With DFT-PBEsol, we obtain for Heusler MnNi2Sn (Fm-3m, cubic) a bulk modulus K of 163 GPa.
Calculations on ordered Mg0.5Zn0.5O (Cm, monoclinic) with rigid-ion Morse (force field) yield a bulk modulus K of 134 GPa.
With DFT-PBE, we obtain for CaF2-type cobalt disilicide a bulk modulus K of 179 GPa. As measured, CoSi2 (Fm-3m) has a bulk modulus of 158 GPa (298 K, 660 A film on Si(100), from fitted C11 and C12, Brillouin scattering).
Calculations on TlAlPAs (Pmm2, orthorhombic) with DFT-PBE yield a bulk modulus K of 56 GPa.
Calculations on AuAgSb (gold silver antimonide) (P4/nmm, tetragonal) with MACE-MPA-0 (machine-learned potential) yield a bulk modulus K of 67 GPa.
Calculations on W (Im-3m) with DFT-PBEsol yield a bulk modulus K of 325 GPa. Experimentally, W (Im-3m) has a bulk modulus of 308 GPa (bcc, earlier compression experiment).
With SevenNet-0 (machine-learned potential), we obtain for Ba2ZrNbO6 (barium zirconium niobium oxide) (P4/mmm, tetragonal) a bulk modulus K of 149 GPa.
With MACE-MPA-0 (machine-learned potential), we obtain for the Mn-Fe-Co-Ni compound MnFe2Co4Ni5 (Pmm2, orthorhombic) a bulk modulus K of 178 GPa.
With DFT (LDA), we obtain for aluminum a bulk modulus K of 85 GPa. Experiment gives Al (Fm-3m) a bulk modulus of 72 GPa (fcc, isothermal).
Calculations on the W-Ag compound W3Ag (P2/m, monoclinic) with EAM (force field) yield a bulk modulus K of 263 GPa.
Calculations on Zn2HfSiO6 (P2_1/c, monoclinic) with SevenNet-0 (machine-learned potential) yield a bulk modulus K of 220 GPa.
Calculations on MgCoO2 (magnesium cobalt oxide) (P3m1, trigonal) with rigid-ion Morse (force field) (remark: not the ground state) yield a bulk modulus K of 117 GPa.
Calculations on the Ir-Co-Pt compound IrCo2Pt (C2/m, monoclinic) with PET-OMat-S (machine-learned potential) yield a bulk modulus K of 183 GPa.
Calculations on NaHMn2O5 (Cm, monoclinic) with SevenNet-0 (machine-learned potential) (remark: not the ground state) yield a bulk modulus K of 50 GPa.
With Stillinger-Weber (force field), we obtain for ordered Cd0.25Zn0.75S0.625Se0.375 (P3m1, trigonal) a bulk modulus K of 79 GPa.
With PET-OMAD-S (machine-learned potential), we obtain for ordered Cd0.25Mg0.75S0.75Te0.25 (P3m1, trigonal) a bulk modulus K of 50 GPa.
Calculations on VTi3Si2Ge2 (Pm, monoclinic) with PET-OMAD-S (machine-learned potential) yield a bulk modulus K of 145 GPa.
With PET-OMat-S (machine-learned potential), we obtain for Ti4GeCSn2 (Pm) a bulk modulus K of 8 GPa.
Calculations on copper gallium sulfide (P3m1, trigonal) with PET-MAD-S 1.6 (machine-learned potential) yield a bulk modulus K of 75 GPa. Experiment gives CuGaS2 (gallite, I-42d) a bulk modulus of 96 GPa (isothermal, static compression).
Calculations on ordered AlP0.5Sb0.5 (P-4m2, tetragonal) (on the lattice of Al2AsSb) with DFT-PBEsol yield a bulk modulus K of 52 GPa.
With PET-MAD-S 1.6 (machine-learned potential), we obtain for Sn7Si5 (tin silicide) (C2, monoclinic) a bulk modulus K of 54 GPa.
With PET-OMAD-S (machine-learned potential), we obtain for Sc4YN5 (scandium yttrium nitride) (R-3m, rhombohedral) a bulk modulus K of 194 GPa.
With DFT-PBEsol, we obtain for WMoN2 (P63/mmc) a bulk modulus K of 398 GPa.
With DFT-PBE, we obtain for Hf3TiSe8 (Pmm2) a bulk modulus K of 13 GPa.
With r2SCAN+rVV10, we obtain for ordered In0.5Ga0.5S (P6_3mc, hexagonal) a bulk modulus K of 33 GPa.
Calculations on TaSi3C4 (P3m1, trigonal) with PET-MAD-S 1.6 (machine-learned potential) yield a bulk modulus K of 208 GPa.
With PBEsol+D3(BJ), we obtain for aluminum antimonide a bulk modulus K of 58 GPa. Experimentally, it has a bulk modulus of 58.1 GPa.
Calculations on CrZrHfN3 (chromium zirconium hafnium nitride) (P3m1, trigonal) with PET-OMat-S (machine-learned potential) yield a bulk modulus K of 216 GPa.
With PET-OMAD-S (machine-learned potential), we obtain for B1 lanthanum phosphide a bulk modulus K of 68 GPa. Experiment gives it a bulk modulus of 67 GPa.
With SevenNet-l3i5 (machine-learned potential), we obtain for VWN2 (vanadium tungsten nitride) (Pmm2, orthorhombic) a bulk modulus K of 366 GPa.
Calculations on TlKAs2F12 (P-1, triclinic) with PET-MAD-S 1.6 (machine-learned potential) yield a bulk modulus K of 20 GPa.
Calculations on TiPdSi2 (titanium palladium silicide) (Pmmm, orthorhombic) with DFT-PBEsol yield a bulk modulus K of 164 GPa.